r²SCAN gives NbTc (space group P4/nmm, tetragonal) a ΔEf of -0.16 eV per atom.
r2SCAN, from the optical spectrum gives SrMg₃Tl (space group P4/nmm, tetragonal) a plasma frequency ωp of the free electrons of 3.50 eV.
r²SCAN predicts that Pt3Ga2Al3Si (space group I-4m2) has a spectral width of the transparent region above the lowest plasmon frequency of 0.00 eV, a width of the hyperbolic energy window of 0.00 eV, a C* (CIE L*C*h) of 45, a perceptual lightness L* of 91, an a* (CIE 1976 L*a*b*) of -9 and a CIELAB b* of 44.
r²SCAN predicts that CrB-type ScSi (space group Cmcm, orthorhombic) has a cell volume per atom of 18.1 Å³ per atom.
r²SCAN predicts that Li₂PdH₂ (space group I4/mmm, tetragonal) has a r2SCAN electron-phonon resistivity at 300 K in the lowest-resistivity direction of 7.42 μΩ-cm, a r2SCAN electrical resistivity anisotropy ratio (max/min) of 18.30, a phonon-limited resistivity at 77 K from the Ziman formula (r2SCAN) of 0.79 μΩ-cm, a phonon-limited (1/ρ)(dρ/dT) at T = 300 K of 0.559 % per K, an electron transport lifetime τtr at 300 K (Drude model, r2SCAN) of 42.7 fs and a plasma energy ħω_p (r2SCAN) of 3.25 eV.
r²SCAN predicts that BaNi₂Si₂ (space group I4/mmm, tetragonal) has a net magnetization of 0.00 μB per atom.
r²SCAN predicts that LuIn₂F₉ (space group C2/c, monoclinic) (remark: without LO-TO splitting) has a highest phonon wavenumber at q = 0 (without LO–TO splitting) of 596 1/cm.
r2SCAN+rVV10, for the best-conducting or the mean polarisation gives 2H-TaS₂ an energy ħω_pl of the lowest plasma resonance (highest-conductivity or mean polarisation) of 0.83 eV.
r2SCAN+rVV10 gives Lu4N2Se3 (space group C2/m) a calculated E_gap of 1.66 eV.
r2SCAN+rVV10 predicts that CuI (space group Cmcm, orthorhombic) has a cell volume per atom of 28.5 Å³ per atom. Experimentally, CuI (F-43m) has a volume of 27.74 Å³/atom (diffraction).
r2SCAN+rVV10 gives PdP₄S₅ (space group P4₂/mnm, tetragonal) a cell volume per atom of 24.7 Å³ per atom.
r²SCAN predicts that MgCuAl (space group P6̄2m, hexagonal) has a volumetric mass density of 4.08 g/cm3, a decomposition energy ΔEd (compound minus competing phases) of 80 meV per atom, an E_coh of 3.20 eV per atom and a total density of states (TDOS) at EF of 0.28 per eV per atom.
r²SCAN predicts that PaGeAs (space group P4/nmm, tetragonal) has a cell volume per atom of 21.8 Å³ per atom.
r²SCAN gives Ba(N₃)Cl (space group P2₁/m, monoclinic) a static relative permittivity of 7.7.
PBEsol, quasi-harmonic to first order gives B2 ScCd an average linear thermal expansion coefficient at 300 K (PBEsol) of 12.6 ppm/°C, a PBEsol mean coefficient of linear thermal expansion (CLTE) between 300 and 1000 K of 13.0 ppm/°C and an average Grüneisen parameter at 300 K (PBEsol) of 1.45.
r2SCAN+rVV10 gives CsPt₂Se₃ (space group R3̄m, rhombohedral) a cell volume per atom of 27.9 Å³ per atom.
r2SCAN+rVV10 with independent particles and r2SCAN+rVV10's gap, at 2000 nm gives KTlTe3 (space group Imm2) (gap: own, wavelength: 2000, thickness: 500) a n at 2000 nm (for ħω < direct Eg) of 4.27 and a birefringence Δn at 2000 nm for a photon energy below the direct gap of 2.163.
HSE06 predicts that antifluorite Na₂O has a calculated Eg (direct) of 3.55 eV.
Boltzmann equation in r2SCAN gives AlGeF₇ (space group Imma, orthorhombic) (temperature: 300) a direction-averaged lattice contribution to the thermal conductivity at 300 K from Boltzmann transport theory at the r2SCAN level of 3.43 W m-1 K-1.
r²SCAN gives Cs₄GeSi₂Te₆ (space group P1, triclinic) a cell volume per atom of 43.8 Å³ per atom.
r2SCAN+rVV10 predicts that LiOsAs (space group P4/nmm) has a volumetric mass density of 9.24 g/cm3, a decomposition energy ΔEd (compound minus competing phases) of 174 meV per atom, an E_coh of 4.71 eV per atom and a total density of states (TDOS) at EF of 0.32 per eV per atom.
r²SCAN predicts that Na5PrW4O16 (space group I41/a) has a ΔEf of -2.51 eV per atom.
r²SCAN predicts that Li2Ti2CO2 (space group R-3m) has a volumetric mass density of 4.04 g/cm3, a decomposition energy ΔEd (compound minus competing phases) of 28 meV per atom, an E_coh of 5.65 eV per atom and a total density of states (TDOS) at EF of 0.28 per eV per atom.
HSE06 gives MgTi₂O₂(AsO₄)₂ (space group P2₁/c, monoclinic) a calculated E_gap of 5.16 eV.